Computed values

Within r2SCAN meta-GGA, SrMgZnIn2 (space group I-4m2) is found to have a room-temperature resistivity of 19.1 μΩ-cm.
TaZrC2 (space group R3m) (on the lattice of TaNbC2) was studied in DFT (PBEsol), where its room-temperature resistivity equals 39.8 μΩ-cm.
Within DFT (PBEsol), TiTaAl6 (space group P4/mmm) is found to have a room-temperature resistivity of 16.4 μΩ-cm.
Within DFT (PBEsol), Al3Ir2Pd (space group P4/mmm) is found to have a room-temperature resistivity of 6.7 μΩ-cm.
Al3AuPd2 (space group P4/mmm) was studied in DFT (PBEsol), where its room-temperature resistivity equals 9.6 μΩ-cm.
BaMgAg (space group P4/nmm) was studied in DFT (PBEsol), where its room-temperature resistivity equals 35.7 μΩ-cm.
W2Mo (space group Cmmm) was studied in DFT (PBEsol), where its room-temperature resistivity equals 5.8 μΩ-cm.
Within r2SCAN meta-GGA, L21 AlCu2Sc is found to have a room-temperature resistivity of 13.4 μΩ-cm.
Ge2LaRu2 (space group I4/mmm) was studied in r2SCAN meta-GGA, where its room-temperature resistivity equals 19.4 μΩ-cm.
Within r2SCAN meta-GGA, BaIrAs2 (space group R-3m) is found to have a room-temperature resistivity of 44.9 μΩ-cm.
Within DFT (PBEsol), GeHf2N (space group P6_3/mmc) (on the lattice of Ti2GeN) is found to have a room-temperature resistivity of 9.9 μΩ-cm.
Within DFT (PBEsol), P2TaV (space group Imm2) (on the lattice of VMoP2) (remark: doubtful) is found to have a room-temperature resistivity of 21.3 μΩ-cm.
BaSr (space group P6_3/mmc) was studied in r2SCAN meta-GGA (remark: doubtful), where its room-temperature resistivity equals 67.7 μΩ-cm.
AgCu6Ge (space group P-6m2) was studied in DFT (PBEsol), where its room-temperature resistivity equals 8.4 μΩ-cm.
C4TaTi2V (space group P2/m) was studied in DFT (PBEsol), where its room-temperature resistivity equals 25.3 μΩ-cm.
lutetium nickel borocarbide (LuNi2B2C) (space group I4/mmm) (+1% uniaxial strain along [001]) was studied in r2SCAN meta-GGA, where its room-temperature resistivity equals 46.7 μΩ-cm. Experiment gives unstrained LuNi2B2C (I4/mmm) a resistivity of 47 μΩ cm (single crystal, 300 K).
Within r2SCAN meta-GGA, BaAu2Ga2 (space group I4/mmm) is found to have a room-temperature resistivity of 33.3 μΩ-cm.
Ge2PtZr (space group P4/nmm) was studied in r2SCAN meta-GGA, where its room-temperature resistivity equals 38.4 μΩ-cm.
Within DFT (PBEsol), C2Hf3N2Ta (space group P4/mmm) is found to have a room-temperature resistivity of 18.9 μΩ-cm.
AlC2Ta2Zr (space group P6_3mc) was studied in DFT (PBEsol), where its room-temperature resistivity equals 25.3 μΩ-cm.
Within DFT (PBEsol), CuGeIn2Sr (space group I4mm) (on the lattice of SrAuIn2Ge) is found to have a room-temperature resistivity of 15.2 μΩ-cm.
Within r2SCAN meta-GGA, BaCuPt (space group P-6m2) (on the lattice of BaPtZn) is found to have a room-temperature resistivity of 12.9 μΩ-cm.
TaTiW (space group Amm2) was studied in r2SCAN meta-GGA, where its room-temperature resistivity equals 25.6 μΩ-cm.
Within DFT (PBEsol), MoSnTi2 (space group Ama2) (remark: doubtful) is found to have a room-temperature resistivity of 171.9 μΩ-cm.
Within DFT (PBEsol), BaNiGe (space group P4/nmm) is found to have a room-temperature resistivity of 47.2 μΩ-cm.
Au2GaTi3 (space group P4/mmm) (on the lattice of Ti3Pt2Ga) was studied in DFT (PBEsol), where its room-temperature resistivity equals 19.8 μΩ-cm.
Cu2MgPt (space group P4/mmm) was studied in r2SCAN meta-GGA, where its room-temperature resistivity equals 4.2 μΩ-cm.
Si2TiZr (space group Pmn2_1) was studied in r2SCAN meta-GGA, where its room-temperature resistivity equals 22.4 μΩ-cm.
Within r2SCAN meta-GGA, SrZn2PtGe (space group I4mm) is found to have a room-temperature resistivity of 18.7 μΩ-cm.
HfMo6Nb (space group P4/mmm) was studied in r2SCAN meta-GGA, where its room-temperature resistivity equals 6.5 μΩ-cm.
CuZr3 (space group P4/mmm) was studied in r2SCAN meta-GGA, where its room-temperature resistivity equals 46.9 μΩ-cm.
AuInSn (space group P2/m) was studied in DFT (PBEsol), where its room-temperature resistivity equals 20.7 μΩ-cm.